First-principles data

With HSE06, we obtain for WMo3O12 (#8) (+3% biaxial strain in the (001) plane) a calculated band gap of 3.44 eV.
With SCAN, we obtain for CaP2O4 (#139) a calculated band gap of 1.33 eV.
Calculations on InCu2Ni2Sb (#187) with HSE06 yield a calculated band gap of 0.00 eV.
With HSE06, we obtain for ZnNa2SiSe4 (#82) a calculated band gap of 3.33 eV.
Calculations on Cd6Se5S (P-62m) with PBEsol yield a calculated band gap of 0.00 eV.
Calculations on Li6PO5Cl (#216) with HSE06 yield a calculated band gap of 7.32 eV.
With DD-r²SCANH, we obtain for Rb2SiH6 (#225) (on the lattice of Cs2SiH6) a calculated band gap of 4.50 eV.
With HSE06, we obtain for CuPdV2 (#123) (+4.5% shear strain between [001] and [110]) a calculated band gap of 0.00 eV.
With vdW-DF-cx, we obtain for GaCoLuO4 (#8) (at 12 GPa) a calculated band gap of 0.31 eV.
Calculations on VSr3N3 (#63) with evGW0@r²SCAN yield a calculated band gap of 1.51 eV.
Calculations on Zn4NaAs3 (#166) (+0.8% uniaxial strain along [11-20]) with HSE06 yield a calculated band gap of 0.72 eV.
With vdW-DF-cx, we obtain for C2H3As (#36) a calculated band gap of 2.63 eV.
With PBEsol+DMFT, we obtain for Mn2CoS2O4 (Cm) (+1.6% uniaxial strain along [010]) a calculated band gap of 0.00 eV.
Calculations on Nb2WTaSi4As4 (#107) (on the lattice of TaWNb2Si4P4) with PBEsol yield a calculated band gap of 0.00 eV.
Calculations on NbCs3O2S2 (#44) (on the lattice of Cs3VO2S2) with HSE06 yield a calculated band gap of 4.21 eV.
Calculations on KCN (#9) with DD-PBE0 yield a calculated band gap of 10.10 eV.
Calculations on MoZrSi (#189) with HSE06 yield a calculated band gap of 0.00 eV.
Calculations on O (#136) (at 4.5 GPa) with r²SCAN+D3(BJ) yield a calculated band gap of 0.93 eV.
With HSE06, we obtain for TlNiInF6 (P312) (on the lattice of TlNiGaF6) (remark: doubtful: the k-points may have missed a band edge, or a crossing of bands) a calculated band gap of 4.91 eV.
Calculations on SiGe4 (#166) (at 3 GPa) with HSE06 yield a calculated band gap of 0.95 eV. Experiment gives Ge0.8Si0.2 (alloy, Fd-3m) at ambient pressure a band gap of 0.86 eV (single crystal).
Calculations on Hf3S5Se (Cm) with r2SCAN yield a calculated band gap of 1.25 eV. As measured, Hf3S5Se (alloy, P-3m1) has a band gap of 1.73 eV (300 K, optical absorption edge).
Calculations on CuCr2IO6 (R3) with HISS yield a calculated band gap of 2.63 eV.
With vdW-DF-C09, we obtain for Ni8MoV (#83) (-1.6% uniaxial strain along [100]) a calculated band gap of 0.00 eV.
Calculations on AuRb3Ge4 (#59) (on the lattice of Cs3AuGe4) with LDA yield a calculated band gap of 0.81 eV.
Calculations on InBa2Te4 (#11) (+3% biaxial strain in the (001) plane) with WC yield a calculated band gap of 0.00 eV.
With PBEsol, we obtain for L12 SnPt3 (#221) (+2% uniaxial strain along [111]) a calculated band gap of 0.00 eV.
With PBEsol+DMFT, we obtain for Pd3Ni (#65) a calculated band gap of 0.00 eV.
With HISS+SOC, we obtain for Au2Rh3IrLa4 (#8) (+0.75% uniaxial strain along [100]) a calculated band gap of 0.00 eV.
With HSE06, we obtain for Pd3AuY2 (#99) (+1% uniaxial strain along [100]) a calculated band gap of 0.00 eV.
Calculations on Sn2Te (#194) with HSE06 yield a calculated band gap of 0.00 eV.
Calculations on B2 TiPt (Pm-3m) with PBEsol yield a calculated band gap of 0.00 eV.
Calculations on Fe2CoPt3 (Cmmm) with r2SCAN yield a calculated band gap of 0.00 eV.